Simulation summary

crystal & space group & case & functional & remark & result & lab value \\
\hline
AlNiLa$_{2}$O$_{6}$ & C2/m, No. 12 & - & PBE & doubtful: the gap is so narrow that the bands may be inverted & average electron effective mass 1.41 m_0 & - \\
RuTiSr$_{2}$O$_{6}$ & I4/m, No. 87 & (001) plane strained biaxially by +1.6%, remaining dimensions unchanged & MACE-MPA-0 (machine-learned potential) & - & E(ε) − E(0) 6.657 meV atom⁻¹; avg. in-plane stress (+ = tension) 5.202 GPa & - \\
Hf$_{2}$SrBaO$_{6}$ & Imm2, No. 44 & sheared by +3.38% between the [100] and [010] axes & HSE06@PBE & - & calculated min. direct gap 5.581 eV & - \\
anatase hafnia & - & - & revPBE & doubtful: it includes the strain energy of another functional's geometry & structural energy difference relative to the P21/c form -32.42 meV atom⁻¹ & - \\
Mg2TiSiO6 & R3 & +1.6% biaxial strain in the (10-10) plane & PET-MAD-S 1.6 (machine-learned potential) & - & E(ε) − E(0) 5.422 meV atom⁻¹; avg. in-plane stress (+ = tension) 5.534 GPa & - \\
FeTe & - & sheet & PBEsol & - & calculated bandgap energy 0.00 eV & - \\
ScTaO$_{4}$ (scandium tantalate) & I-4m2, No. 119 & under uniaxial strain of -3% in the [100] direction & r²SCAN & - & volume per atom 13.1 Å³ per atom & - \\
HfZnP$_{2}$ & R3m, No. 160 & 1 GPa & PBE & - & average electron effective mass 0.85 m_0 & - \\
SnSiC$_{2}$ & P6$_{3}$mc, No. 186 & - & SevenNet-l3i5 (machine-learned potential) & - & c$_{44}$ 80.47 GPa; Poisson's ratio (Voigt–Reuss–Hill average) 0.254; Vickers hardness (empirical model) 13.70 GPa; isotropic aggregate V$_{P}$ 7.167 km s⁻¹; polycrystalline transverse sound velocity 4.114 km s⁻¹; Debye temperature (elastic) 575.2 K & - \\
delafossite copper indium oxide & - & - & PET-MAD-S 1.6 (machine-learned potential) & - & volume per atom 13.7 Å³ per atom & volume = 13.60 Å³/atom (diffraction) \\
SrSb2Fe2O7 & R32 & - & PBE+U & - & enthalpy of formation -2.01 eV/atom & - \\
L12 Cu$_{3}$Pd & Pm-3m, No. 221 & - & r2SCAN+rVV10 & doubtful & Fermi-surface average of v$_{F}$ 7.343 10⁵ m/s & - \\